## CON6(210) (space group Pnma, No. 62)
r²SCAN+rVV10 results
γ_surf: 0.15 J m⁻²

## CuSbS (space group Pnma, No. 62)
r²SCAN+rVV10 results
rigidity modulus: 27 GPa
elastic modulus (E): 70 GPa

## Li5Hf3Se8 (space group R-3m, No. 166)
r²SCAN+rVV10 results
bulk modulus: 53 GPa

## BaRu2O6 (space group P-31m, No. 162), j: 0.9, double counting: following, kelvin: 600
r²SCAN+DMFT at 600 K with J = 0.9 eV, paramagnetic results
largest persistent on-site moment along one axis in the paramagnetic DMFT solution: 2.39 μB
largest equal-time local moment ⟨m_z²⟩^(1/2) from dynamical mean-field theory (DMFT): 2.71 μB

## rock-salt ScS
r2SCAN results
mean atomic volume: 17.7 Å³/atom
expt.: volume = 17.23 Å³/atom (diffraction)

## Th3PS2 (space group Immm, No. 71)
r2SCAN results
bulk modulus: 119 GPa

## SrCd(CO3)2 (space group R-3, No. 148)
r2SCAN results
mean atomic volume: 12.9 Å³/atom

## ScCo3SiC (space group P6/mmm, No. 191)
HSE06 results
B (HSE06): 236 GPa
HSE06 shear modulus G: 135.5 GPa
elastic modulus E at the HSE06 level: 341 GPa

## Mn2FeGa3(100) (space group P4/mmm, No. 123)
r2SCAN results
γ_surf: 1.46 J m⁻²

## Lu2V2O7 (space group C2/m, No. 12)
HSE06 results
ΔE_f: -3.08 eV atom⁻¹

## K3SbS4(411) (space group I-43m, No. 217)
r2SCAN results
remark: may be polar
γ_surf: 0.41 J m⁻²

## Ag2SiS3 (space group P21/c, No. 14)
r2SCAN results
crystallographic density D_x: 4.38 g cm⁻³
E_compound − E_competing phases: 3 meV atom⁻¹
energy of cohesion: 3.68 eV atom⁻¹
expt.: density = 4.3988 g/cm³ (monoclinic, calculated from X-ray cell)

## LiZrVO4 (space group Imma, No. 74)
r²SCAN+U+rVV10 results
crystallographic density D_x: 4.37 g cm⁻³
E_compound − E_competing phases: 114 meV atom⁻¹

## Zr2NiAs2 (space group P63/mmc)
r2SCAN results
ΔE_f: -1.14 eV atom⁻¹

## Li2BaTe2 (space group P-3m1, No. 164)
HSE06 results
calculated bandgap energy: 2.87 eV

## LaAlH6 (space group R-3m, No. 166)
r2SCAN results
rigidity modulus: 47 GPa
elastic modulus (E): 116 GPa